At the r2SCAN+rVV10 level, VWSi4 [Cmmm, No. 65] shows a N(E) within ~0.2 eV of EF of 0.302 states/eV per atom.
At the revPBE+D3(BJ) level, Al substituting for Si in EuGe2-type CaSi2 [P-3m1] (1 in 18) shows a N(E) within ~0.4 eV of EF of 0.197 states/eV per atom.
According to PBEsol+D3(BJ), CdZnSSe [P3m1, No. 156] has a calculated smallest direct gap of 0.956 eV. In the lab, Cd0.5Zn0.5S0.5Se0.5 (wurtzite, P63mc) shows a band gap of 2.45 eV (film, 300 K, optical transmission).
According to GGA-PBE, the (001) surface of ZnBi2O6 [P42/mnm] (9.9 Å film) has an electron work function of 6.79 eV.
At the GGA-PBE level, a (100)-oriented HfTiN surface [Pmn21, No. 31] (7.9 Å film) shows an electron work function of 3.26 eV.
At the r2SCAN meta-GGA level, Y4MgZnS8 [F-43m, No. 216] shows an effective mass of electrons of 0.34 mₑ.
At the r2SCAN meta-GGA level, a substitutional Zn impurity at the Ag site (Zn_Ag) in Zr3Ag [P4/mmm, No. 123] (under -1% of biaxial strain in the (001) plane, 1 in 8) shows a N(E) within ~0.4 eV of EF of 1.122 states/eV per atom.
According to HSE06@PBE, a (001)-oriented Li4PH surface [I41/a, No. 88] (9.0 Å film) has an electron affinity of 1.66 eV.
According to GGA-PBE, a (100)-oriented Rb2SnO2 surface [P212121, No. 19] (5.9 Å film) has a nearest-neighbor distance averaged over all atoms of 2.359 Å, a film thickness t from the outermost nuclear positions of 3.192 Å and a minimum interatomic distance of 2.024 Å.
At the PBE+D4 level, S substituting for Br in Cs2ClBr [P4/mmm] (under +1.2% of biaxial strain in the (001) plane, 25% S) shows a calculated widest gap in the density of states around EF of 3.814 eV and a calculated E_gap (HOMO-LUMO) of 0.000 eV.
According to GGA-PBEsol, a (100)-oriented WCrSi4 surface [C2/m, No. 12] (7.7 Å film) (remark: doubtful) has a surface formation energy of 2.61 J m⁻².
At the CHGNet 0.3.0 (machine-learned potential) level, a (111)-oriented L12 ScPt3 surface (4.6 Å film) shows a surface formation energy of 0.99 J m⁻².
According to GGA-PBEsol, a (11-20)-oriented AgAlTe2 surface [P3m1, No. 156] (8.8 Å film) has an electron affinity of 4.11 eV.
According to GGA-PBE, C substituting for N in Cu2NF [P-4m2] (1 in 8) has a N(E) within ~0.4 eV of EF of 0.330 states/eV per atom.
At the GGA-PBEsol level, a (100)-oriented CrNbO4 surface [I-4m2, No. 119] (7.7 Å film) shows an ionisation energy of 4.84 eV.
At the DFT-LDA level, a (001)-oriented RuAl surface [P213, No. 198] (4.8 Å film) shows a surface formation energy of 2.27 J m⁻².
According to HSE06@PBE, the (010) surface of Te2GeO6 [P21/c] (6.9 Å film) has an ionisation energy of 7.41 eV.
At the DFT-LDA level, the (100) surface of ZrTiGeSi3 [C2] (6.5 Å film) shows an electron work function of 4.32 eV.
At the r2SCAN meta-GGA level, the (110) surface plane of cubic diamond (C) (7.5 Å film, hydrogen-capped) shows an E_surf with the bulk solid and H2 molecules as reference states of -0.798 J m⁻².
According to GGA-PBE, a (100)-oriented rutile SnO2 surface [P42/mnm, No. 136] (7.2 Å film) has an electron affinity of 6.38 eV. In the lab, SnO2 (P42/mnm) shows an electron affinity of 4.45 eV.
At the DFT-LDA level, a 2D sheet of Mo3SSe4Te [Cm, No. 8] (1 layer) (remark: doubtful) shows an electron affinity of 4.27 eV.
At the r2SCAN meta-GGA level, a neutral C-on-Ge antisite in GeC7 [P-43m] (64-atom cell, Ge-rich) (remark: doubtful) shows a formation enthalpy of -5.08 eV.
At the GGA-PBE level, a 2D sheet of TiTeSe shows a N(E) within ~0.4 eV of EF of 0.434 states/eV per atom.
According to r2SCAN+D3(BJ), a neutral S vacancy (V_S) (site 1 of 4) in Hf3TiS8 [P2/m, No. 10] (24-atom cell) (remark: doubtful) has a total magnetic moment per cell of 1.999 Bohr magnetons and a maximum atom-resolved spin moment of 0.715 Bohr magnetons.
According to PBE+D3(BJ), CuSbPCl [P3m1] has a formation energy of -0.17 eV/atom.
At the GGA-PBEsol level, the (001) surface of MnS2 [Pa-3] (10.9 Å film) shows an electron work function of 4.94 eV.
At the PBE+D3(BJ) level, a 2D sheet of TiS3 [P21/m, No. 11] (2 layers) shows an ionisation energy of 5.38 eV.
According to DFT-LDA, HfWIr2O8 [Pmmm, No. 47] has an average volume per atom of 10.9 Å³ per atom.
According to GGA-PBE, a (110)-oriented ReTe2 surface [Pa-3, No. 205] (4.6 Å film) has a N(E) within ~0.2 eV of EF of 0.796 states/eV per atom.
At the r2SCAN meta-GGA level, a neutral Ga vacancy (V_Ga) (site 1 of 3) in GaAlP2 [P3m1, No. 156] (36-atom cell, from the pure elements) (remark: doubtful: it includes the strain energy of another functional's geometry) shows a formation enthalpy of 4.68 eV.
At the GGA-PBEsol level, a neutral N vacancy (V_N) (site 1 of 4) in Sn3N4 [P31c, No. 159] (28-atom cell, Sn-rich) shows a formation enthalpy of 1.60 eV.
At the PET-OMAD-S+D3(BJ) (machine-learned potential) level, CdZnTe2 [P-4m2, No. 115] shows an average volume per atom of 29.9 Å³ per atom.